Compound  Space group  Method  Average volume per atom [Å³/atom]  observed
Lu2ZnSe4  #227  r2SCAN+rVV10  25.3  -
Y3CBi  #127  DFT (r2SCAN)  23.8  -
LaCo2Zn2  C2/m  DFT (r2SCAN)  18.4  -
CuAsSe  #164  DFT (r2SCAN)  21.5  CuAsSe (Pbcn): volume = 21.29 Å³/atom (diffraction)
Ce2Ni7  #194  DFT (r2SCAN)  13.9  volume = 14.39 Å³/atom (diffraction)
Hf2TiCu4Si4  Immm  DFT (r2SCAN)  14.2  -
AgBiO2  P63/mmc  DFT (r2SCAN)  18.4  -
Cs2RbIrBr6  Fm-3m  r2SCAN+rVV10  35.7  -
NaMgIn2Cl5  #36  r2SCAN+rVV10  26.4  -
Li2AuAs  #63  DFT (r2SCAN)  17.6  -
ScAlWO6  #163  DFT (r2SCAN)  10.7  -
Hf5Ti2In5  #12  DFT (r2SCAN)  21.0  -
LaAl3Si2  #191  DFT (r2SCAN)  18.8  -
SrCa3(CO3)4  R32  DFT (r2SCAN)  13.0  -
C8H19N3O2SSn2  P-1  r2SCAN+rVV10  10.3  -
Ti4Ta3Nb4  #12  DFT (r2SCAN)  17.7  -